When Si$_{9}$O$_{2}$N$_{6}$ [P2$_{1}$] is calculated with r²SCAN, the density is 2.70 g/cm³, the energy above competing phases is 66 meV/atom and the cohesive energy is 5.76 eV/atom.

We ran r²SCAN+U, at the excited state's structure on La$_{3}$Si$_{6}$N$_{11}$ [P4bm] (site: La1) and found that its depth of Ce³⁺'s 5d level below the conduction band is 0.64 eV.

When the (1 1 0) surface of InGaAl2Sb4 [I-42m] is calculated with r²SCAN+rVV10, the surface energy is 0.68 J/m2.

We ran RPBE on the (001) surface of Zr2Pt7Au [Amm2] and found that its adsorption energy of H by RPBE is -0.26 eV, its adsorption energy of OH by RPBE is 0.95 eV and its adsorption energy of H less that of OH by RPBE is -1.21 eV.

We ran r²SCAN on B2 ZrCo [Pm-3m] and found that its volume is 16.5 Å³/atom. When it is measured, the volume is 16.29 Å³/atom (diffraction).

When Y$_{5}$Rh$_{4}$Ge$_{10}$(310) surface [P4/mbm] is calculated with r²SCAN, the work function is 4.51 eV.

We ran r²SCAN+rVV10 on NiSn$_{3}$As$_{4}$ [I$\bar{4}$2m] and found that its bulk modulus is 64 GPa.

When Ta$_{2}$W$_{6}$CoAl [Cmmm] is calculated with r²SCAN, the volume that the moments add is 0.31 % and the magnetic deformation is 0.10 %.